Formula; Space group; Case; expt.; Method; Volume [Å³ per atom]
fluorite CdF2; Fm-3m, #225; -; volume 13.03 Å³/atom (diffraction); r2SCAN+rVV10; 13
AlCuTi2; I4/mmm, #139; -; -; PBEsol; 15
CdPbSe2; R-3m, #166; -; -; r²SCAN; 26
AgPZn; F-43m, #216; -; -; PET-MAD-S 1.6 (machine-learned potential); 18
antiperovskite Sc3InN; Pm-3m; -; volume 17.60 Å³/atom (diffraction); revTPSS; 18
Pd2V; Immm, #71; -; volume 14.18 Å³/atom (diffraction); optB88-vdW; 14
CaF2-type CoSi2; -; +1% strain applied along the [110] axis; unstrained CoSi2 (Fm-3m): volume 12.87 Å³/atom (diffraction); GFN1-xTB (tight binding); 14
Al2PSb; P3m1, #156; -; -; PET-OMat-S (machine-learned potential); 25
fcc Ir; Fm-3m, #225; -; volume 14.15 Å³/atom (diffraction); PBEsol; 14
zinc-blende InP; -; -2.4% strain applied along the [111] axis; unstrained InP (F-43m): volume 25.03 Å³/atom (diffraction); GFN1-xTB (tight binding); 26
cuprite (Cu2O); -; (001) plane strained biaxially by -1%; unstrained Cu2O (Pn-3m): volume 12.96 Å³/atom (diffraction); WC; 13
InGaN2; P-4m2; -; -; MS2; 14
Cu2IrTa; P4/mmm, #123; -; -; PET-OMAD-S (machine-learned potential); 14
cubic CTa; -; +3.6% strain applied along the [001] axis; unstrained CTa (Fm-3m): volume 11.04 Å³/atom (diffraction); MACE-MPA-0 (machine-learned potential); 11
CuAu-ordered AlGaN2; P-4m2, #115; -; -; r2SCAN+rVV10; 11
cubic F2Hg; -; -2.4% strain applied along the [111] axis; unstrained F2Hg (Fm-3m): volume 14.17 Å³/atom (diffraction); r²SCAN; 14
Al3Ti; Cmmm, #65; -; -; WC; 16
sphalerite (SZn); -; (001) plane strained biaxially by +2.4%; unstrained SZn (F-43m): volume 19.84 Å³/atom (diffraction); SevenNet-l3i5 (machine-learned potential); 21
SiTa2; I4/mcm, #140; (110) plane strained biaxially by +3%; -; PET-OMAD-S (machine-learned potential); 16
CsCl-type AuMg; -; -; volume 17.48 Å³/atom (diffraction); vdW-DF-C09; 18
fcc Ag; -; under 5 GPa pressure; Ag (Fm-3m) at ambient pressure: volume 16.87 Å³/atom (diffraction); MACE-MPA-0 (machine-learned potential); 17
In2GaSb3; I-4m2; -; -; PBEsol; 33
CdS2Zn; P-4m2, #115; (001) plane strained biaxially by +2.4%; -; RPBE; 24
anti-NiAs-type NNb; -; (0001) plane strained biaxially by -2.4%; unstrained NNb (P63/mmc): volume 10.55 Å³/atom (diffraction); r²SCAN; 10